Q: What does GGA-PBEsol give for ZnInPTe (space group #160)?
A: The conduction-band effective mass is 0.05 m0.

Q: What does vdW-DF give for Rb2TiClBr5 (space group #107) (remark: doubtful)?
A: The conduction-band effective mass is 2.39 m0.

Task: estimate the r²SCAN result for Ga5Al3As8 (space group R3m) (+1% uniaxial strain along [11-20]).
Answer: conduction-band effective mass 0.08 m0

Task: estimate the rVV10 result for C6H16Al2Cl4N2 (space group #2) (at 1 GPa).
Answer: conduction-band effective mass 0.97 m0

Q: What does LAK give for Ca3SO6 (space group #148) (on the lattice of Ca3SeO6)?
A: The conduction-band effective mass is 0.50 m0.

Task: estimate the optB88-vdW result for 6H-silicon carbide (space group #186) (+0.75% shear strain between [1-100] and [11-20]) (remark: doubtful).
Answer: conduction-band effective mass 0.52 m0
Experimentally, unstrained SiC (6H, P63mc) has an electron mass of 0.61 m_e.

Q: What does r²SCAN+D4 give for C2H8ClN5O (space group #2) (-1.5% uniaxial strain along [001]) (remark: doubtful)?
A: The conduction-band effective mass is 4.52 m0.

Q: What does MS0 give for In2ScB2N5 (space group R3m) (on the lattice of In2GaB2N5)?
A: The conduction-band effective mass is 0.30 m0.

Task: estimate the GGA-PBEsol result for LiCdInTe2Se (space group P1) (P1 order with 56% unlike pairs).
Answer: conduction-band effective mass 0.12 m0

Task: estimate the HSE06 result for zinc telluride (ZnTe) (space group #181) (at 8 GPa).
Answer: conduction-band effective mass 0.24 m0
As measured, ZnTe (F-43m) at ambient pressure has an electron mass of 0.13 m_e.

Q: What does LDA give for LiBC (space group P63/mmc)?
A: The conduction-band effective mass is 0.18 m0.

Task: estimate the HISS result for cesium tetrafluoromanganate(II) (Cs2MnF4) (space group #139) (remark: not the ground state).
Answer: conduction-band effective mass 0.44 m0

Task: estimate the r²SCAN result for ordered Cd0.75Zn0.25Se (space group #160).
Answer: conduction-band effective mass 0.10 m0

Q: What does vdW-DF2 give for yttrium oxybromide (YOBr) (space group #129) (on the lattice of SbOBr)?
A: The conduction-band effective mass is 0.55 m0.

Task: estimate the r²SCAN+rVV10 result for C16H11BrO (space group #1) (remark: doubtful).
Answer: conduction-band effective mass 5.36 m0

Q: What does r²SCAN give for lutetium pyrosilicate (Lu2Si2O7) (space group #12) (at 1.5 GPa)?
A: The conduction-band effective mass is 0.48 m0.

Q: What does GGA-PBEsol give for KBa2O6Cl (space group R-3m)?
A: The conduction-band effective mass is 0.64 m0.

Q: What does mTASK give for Mg2CuAlS4 (space group I-42m) (on the lattice of Mg2CuAlSe4)?
A: The conduction-band effective mass is 0.31 m0.

Task: estimate the HLE17 result for CsH3Zn2S2O10 (space group #12).
Answer: conduction-band effective mass 0.61 m0

Task: estimate the optB86b-vdW result for carbon diselenide (CSe2) (space group #136) (at 4 GPa).
Answer: conduction-band effective mass 0.59 m0

Q: What does rev-vdW-DF2 give for SbPSe4 (space group P-1)?
A: The conduction-band effective mass is 0.27 m0.

Q: What does HSE06 give for Cs2KBiBr6 (space group Fm-3m)?
A: The conduction-band effective mass is 0.51 m0.

Q: What does GFN1-xTB (tight binding) give for W3S2Se4 (space group #156) (remark: doubtful: it relaxed to a cell whose proportions differ from the given one's by over 8%)?
A: The conduction-band effective mass is 0.56 m0.

Task: estimate the HSE06 result for Zn8SeS3Te4 (space group #5).
Answer: conduction-band effective mass 0.15 m0